Computed values

Formula	Space group	Case	Theory	Remark	Bulk modulus [GPa]	expt.
trigonal Mg$_3$Sb$_2$	-	constrained to the Mg$_3$Bi$_2$ lattice	PET-OMAD-S (machine-learned potential)	-	34	unstrained Mg3Sb2 (P-3m1): bulk modulus 36.4 GPa (resonant ultrasound spectroscopy)
tetragonal SnHgCdSe$_4$	I-4, #82	-	PET-OMat-S (machine-learned potential)	-	24	-
orthorhombic Cu$_2$BrI	Pmc2$_1$, #26	-	GFN1-xTB (tight binding)	-	51	-
tetragonal HgNaP	P4/nmm, #129	-	MACE-MPA-0 (machine-learned potential)	-	40	-
tetragonal Nb$_2$SiC	P4/mmm, #123	-	GGA-PBE	-	196	-
hexagonal MoTiS$_4$	P-6m2, #187	-	GFN1-xTB (tight binding)	doubtful: it relaxed to a cell whose proportions differ from the given one's by over 8%	54	-
tetragonal Ba$_2$SbNbO$_6$	P4/mmm, #123	-	MACE-MPA-0 (machine-learned potential)	-	105	-
tetragonal LaSi$_2$TaO$_8$	I-4, #82	-	MACE-MPA-0 (machine-learned potential)	-	179	-
HfTi3N4	Pm-3m	-	r2SCAN meta-GGA	-	290	-
tetragonal CuCo$_2$Fe	P4/mmm, #123	-	PET-OMat-S (machine-learned potential)	-	174	-
hexagonal NiPtSi	P6$_3$/mmc, #194	-	SevenNet-l3i5 (machine-learned potential)	-	235	-
orthorhombic SnGeS$_3$Se	Ima2, #46	-	SevenNet-0 (machine-learned potential)	-	34	-
cubic GaAlCo$_2$	Fm-3m, #225	constrained to the Co$_2$MnGa lattice	GGA-PBEsol	-	211	-
hexagonal GaCuO$_2$	P-6m2, #187	-	MACE-MPA-0 (machine-learned potential)	-	144	GaCuO2 (delafossite, R-3m): bulk modulus 202 GPa (powder)
orthorhombic CrNb$_2$Si$_6$	C222, #21	-	PET-OMat-S (machine-learned potential)	-	177	-
B5NP4	R3m	-	MACE-MPA-0 (machine-learned potential)	-	173	-
Co2AgCu	P-6m2	-	EAM (force field)	-	141	-
rhombohedral AlGa$_2$ScO$_6$	R3, #146	-	DFT-LDA	-	228	-
AlSb	F-43m	-	GGA-PBE	-	49	bulk modulus 58.17 GPa
CoCuPt	P63/mmc	-	MACE-MPA-0 (machine-learned potential)	-	178	-
rock-salt SnS	Fm-3m	-	GGA-PBEsol	-	61	SnS (Pnma): bulk modulus 36.6 GPa (synchrotron powder XRD under pressure)
cubic Au$_7$Ag	Fm-3m, #225	-	PET-OMat-S (machine-learned potential)	-	127	-
tetragonal NbWC$_2$	P4/mmm, #123	-	GGA-PBEsol	-	356	-
fcc Co	-	-	EAM (force field)	-	175	bulk modulus 182 GPa (300 K)